{"formula": "FeTe", "sg": "P63/mmc", "case": "on the lattice of PdTe", "xc": "PBEsol+DMFT", "largest persistent d-electron local moment in the paramagnet [μB]": 2.377, "largest unscreened (instantaneous) d-shell local moment [μB]": 2.640}
{"formula": "GaBP2", "sg": "P-4m2", "xc": "PBE0", "calculated bandgap [eV]": 1.72}
{"formula": "Ag2HfCl6", "sg": "P-31m", "xc": "r2SCAN+rVV10", "remark": "doubtful", "electron effective mass [m_0]": 0.98}
{"formula": "In4BP5", "sg": "No. 160", "xc": "r2SCAN", "theoretical density [g/cm³]": 4.503, "average distance from each atom to its closest neighbor [Å]": 2.383, "lattice parameter along the a axis [Å]": 4.013, "unit-cell edge length c [Å]": 49.57, "mean distance between the P site and its first-shell neighbors [Å]": 2.461}
{"formula": "IrAu3", "sg": "No. 139", "xc": "r2SCAN", "ab-plane ρ × λ [10⁻¹⁶ Ω m²]": 10.93, "c-axis resistivity–mean free path product [10⁻¹⁶ Ω m²]": 14.04}
{"formula": "AlN", "sg": "F-43m", "case": "-1% uniaxial strain along [110]", "xc": "r2SCAN+rVV10", "calculated direct gap E_g,dir [eV]": 4.825, "experiment": "AlN (F-43m): smallest direct gap = 5.93 eV (film, spectroscopic ellipsometry)"}
{"formula": "Ni2Te", "sg": "No. 194", "xc": "r2SCAN", "theoretical density [g/cm³]": 8.740, "average distance from each atom to its closest neighbor [Å]": 2.498, "lattice parameter along the a axis [Å]": 3.762, "unit-cell edge length c [Å]": 7.595, "average nearest-neighbor distance at the 7-coordinate Ni site [Å]": 2.519}
{"formula": "Al3AsSb2", "sg": "No. 156", "xc": "PBEsol", "bulk modulus B_0 [GPa]": 58}